Computed values

U2Pt2In (space group P4/mbm) by DFT-r2SCAN => volume per atom 23 Å³ per atom
Rb2NbVH6 (space group P-3m1) by r2SCAN+rVV10 => volume per atom 17 Å³ per atom
Gd3AsO3 (space group C2/m) by DFT-r2SCAN => volume per atom 18 Å³ per atom
K4V7SbO20 (space group Pc) by r2SCAN+U => volume per atom 15 Å³ per atom
K12Fe24O41 (space group P-3m1) by r2SCAN+U => volume per atom 13 Å³ per atom
BaLaNiO4 (space group I4mm) by r2SCAN+U => volume per atom 14 Å³ per atom
CsAgPO4 (space group Cmme) by DFT-r2SCAN => volume per atom 18 Å³ per atom
NaReO4 (space group I41/a) by DFT-r2SCAN => volume per atom 14 Å³ per atom
PdPb5Bi2 (space group I4/m) by DFT-r2SCAN => volume per atom 30 Å³ per atom
caesium permanganate (space group Pnma) by DFT-r2SCAN => volume per atom 19 Å³ per atom [experimental value: volume 19.32 Å³/atom (diffraction)]
silicon monoarsenide (space group P-3m1) by r2SCAN+rVV10 => volume per atom 23 Å³ per atom
Li2SiTeO6 (space group R3) by DFT-r2SCAN => volume per atom 10 Å³ per atom